DFT results

AlCu in P4/nmm by PET-OMat-S (machine-learned potential) -> volume 13.6 Å³ per atom [lab value: AlCu (C2/m): volume 14.03 Å³/atom (diffraction)]
In8PAs7 in I-42m, +1.5% biaxial strain in the (110) plane, other dimensions held by MACE-MPA-0 (machine-learned potential) -> energy relative to the unstrained cell 5.018 meV/atom, mean in-plane stress, positive in tension 1.770 GPa
GeMoSi3Ti3 in Pm by PET-MAD-S 1.6 (machine-learned potential) (remark: without LO-TO splitting) -> top optical phonon 442 cm⁻¹
MoSeS in P-6m2, +0.75% biaxial strain in the (0001) plane by GFN1-xTB (tight binding) (remark: doubtful: it relaxed to a cell whose proportions differ from the given one's by over 8%) -> mean electron mass 1.19 electron masses
GeSi5N8 in Pm, +2% biaxial strain in the (001) plane by PET-OMat-S (machine-learned potential) -> volume 11.2 Å³ per atom
CoNiSn4 in P4/nmm by WC -> computed band gap 0.00 eV
Ba2O6PbTi in Amm2 by TPSS -> hole mass (harmonic mean over directions) 1.216 m_e
beta-Al2Ca3N4, -1% [001] uniaxial strain by PBE -> energy relative to the unstrained cell 0.635 meV/atom, uniaxial stress, positive in tension -1.429 GPa